ordered In₀.₅Ga₀.₅S [R3m, no. 160], ultrathin sheet, 2L; PBE+D2; calculated energy band gap: 1.42 eV
ScTaC2 [R-3m], (11-20) surface, 9.5 Å film; PBE; calculated energy band gap: 0.00 eV
ordered Ge₀.₂Si₀.₈ [C2/m, no. 12], (1 0 0)-oriented surface, 16.9 Å layer with hydrogen surface passivation; HSE06@PBE; calculated energy band gap: 1.50 eV [measured: Ge0.2Si0.8 (alloy, amorphous): optical gap = 1.62 eV (film, hydrogenated (a-Si1-xGex:H), glow discharge)]
ordered BiSbSe₀.₅Te₂.₅ [C2/m, no. 12], ultrathin sheet, 3L; HSE06@PBE; calculated energy band gap: 0.61 eV
ordered Ga₀.₅Al₀.₅Sb₀.₅As₀.₅ [I2₁2₁2₁, no. 24]; HSE06@PBE; calculated energy band gap: 1.18 eV
YSc₂N₃ [Cmcm, no. 63], (0 0 1)-oriented surface, t_film = 7.0 Å; r2SCAN+D3(BJ)-ATM; calculated energy band gap: 0.69 eV
Li₈Se₃SO₁₆ [P1, no. 1]; r2SCAN; calculated energy band gap: 5.08 eV
Sr₂CdSi₂O₇ [P-42₁m, no. 113]; HSE06@PBE; calculated energy band gap: 5.12 eV
InAl₂N₃ [P3m1, no. 156], (11-20)-oriented surface, t_film = 9.8 Å; HSE06@PBE; calculated energy band gap: 2.16 eV
InP, (1 1 0)-oriented surface, t_film = 10.4 Å; HSE06@PBE; calculated energy band gap: 1.68 eV [measured: bulk InP (sphalerite, F-43m): band gap = 1.35 eV (at Γ)]
hawleyite (CdS), (1 1 0)-oriented surface, t_film = 8.2 Å; HSE06@PBE; calculated energy band gap: 2.54 eV [measured: bulk CdS (sphalerite, F-43m): band gap = 2.42 eV (298 K)]
NaCl-type SrTe, (1 1 0)-oriented surface, t_film = 4.8 Å; WC; calculated energy band gap: 2.76 eV [measured: bulk SrTe (Fm-3m): smallest direct gap = 3.6 eV (optical spectroscopy)]
TaTiC₂ [P4/mmm, no. 123]; PBEsol; calculated energy band gap: 0.00 eV
Ge2STe [Cm], (010) surface, 4.0 Å film; HSE06@PBE; calculated energy band gap: 1.67 eV
ordered Hg₀.₂₅Zn₀.₇₅S [P3m1, no. 156], (11-20)-oriented surface, t_film = 5.8 Å; HSE06@PBE; calculated energy band gap: 3.18 eV
hexagonal MoSi₂, (0001)-oriented surface, t_film = 10.9 Å; PBE; calculated energy band gap: 0.00 eV
SnSSe [C2/m, no. 12]; PBE0@PBE; calculated energy band gap: 2.31 eV [measured: SnSSe (alloy, P-3m1): band gap = 1.59 eV (nanostructure, diffuse reflectance)]
In₂HfSiO₇ [Cm, no. 8]; HSE06@PBE; calculated energy band gap: 4.40 eV
CsCl-type CsBr [Pm-3m, no. 221], (1 1 0)-oriented surface, t_film = 12.0 Å; HSE06@PBE; calculated energy band gap: 5.06 eV [measured: bulk CsBr (Pm-3m): band gap = 7.3 eV]
LiAgNb₂O₆ [R3, no. 146]; GLLB-SC; calculated energy band gap: 4.76 eV
ordered Hf₀.₅Zr₀.₅O₂ [I-4m2, no. 119], (1 0 0)-oriented surface, t_film = 8.0 Å; HSE06@PBE; calculated energy band gap: 5.86 eV
ordered InSe₀.₅S₀.₅ [Pmn2₁, no. 31], (1 0 0)-oriented surface, t_film = 6.0 Å; HSE06@PBE; calculated energy band gap: 1.28 eV
NaMoO₂ [R-3m, no. 166], (11-20)-oriented surface, t_film = 8.5 Å; PBE; calculated energy band gap: 0.00 eV
3R-WS2 [R3m]; LDA; calculated energy band gap: 0.86 eV [measured: optical gap = 2.07 eV (3R)]
ordered MoTe₁.₇₅Se₀.₂₅, ultrathin sheet; r2SCAN; calculated energy band gap: 1.14 eV
Li₅Mg [P-62m, no. 189], (10-10)-oriented surface, t_film = 13.7 Å; RPBE; calculated energy band gap: 0.00 eV
LaYTa2O8 [C2]; HSE06@PBE; calculated energy band gap: 5.86 eV
cinnabar CdTe [P3₁21, no. 152], (10-10)-oriented surface, t_film = 17.0 Å; HSE06@PBE; calculated energy band gap: 1.19 eV [measured: bulk CdTe (zincblende, F-43m): band gap = 1.56 eV (300 K)]
cubic SrCl₂, (1 1 0)-oriented surface, t_film = 7.3 Å; r2SCAN; calculated energy band gap: 5.10 eV [measured: bulk SrCl2 (Fm-3m): band gap = 7.5 eV]
YSc₄N₅ [I4/m, no. 87]; PBEsol; calculated energy band gap: 0.00 eV
hexagonal Na₃Bi [P6₃/mmc, no. 194], (0001)-oriented surface, t_film = 14.4 Å; LDA (remark: doubtful: the gap is so narrow that the bands may be crossed or inverted); calculated energy band gap: 0.13 eV [measured: Na3Bi (6-layer polytype, P63/mmc): band gap = 0.07 eV (film, 4 layers, 4.5 K, scanning tunnelling spectroscopy)]
ZrO2 [Pca21], (100) surface, 7.9 Å film; HSE06@PBE; calculated energy band gap: 5.50 eV [measured: bulk ZrO2 (phase not stated): band gap = 5.8 eV (indirect)]